Calculated properties

trigonal InGaP2 (P3m1, trigonal), +1.2% uniaxial deformation along [0001] by DFT (PBEsol) => bulk modulus 71 GPa
GaAs by DFT (PBEsol) => bulk modulus 69 GPa [experimental value: bulk modulus = 74.8 GPa (zincblende)]
B2 AuZn (Pm-3m) by DFT (PBEsol) => bulk modulus 146 GPa [experimental value: bulk modulus = 122 GPa (neutron scattering in a pressure cell)]
TaNbMo2 (Fm-3m) by DFT (PBEsol) => bulk modulus 241 GPa
tetragonal HfSiC2 (P-4m2, tetragonal) by PET-MAD-S 1.6 (machine-learned potential) => bulk modulus 170 GPa
tetragonal Al2PAs (P-4m2, tetragonal), +3% biaxial strain parallel to (001) by DFT (PBEsol) => bulk modulus 70 GPa
RuAgCu2 (P3m1) by DFT (PBEsol) => bulk modulus 185 GPa
alpha-Mg3Bi2 (P-3m1) by DFT-LDA => bulk modulus 43 GPa [experimental value: bulk modulus = 38.4 GPa (resonant ultrasound spectroscopy)]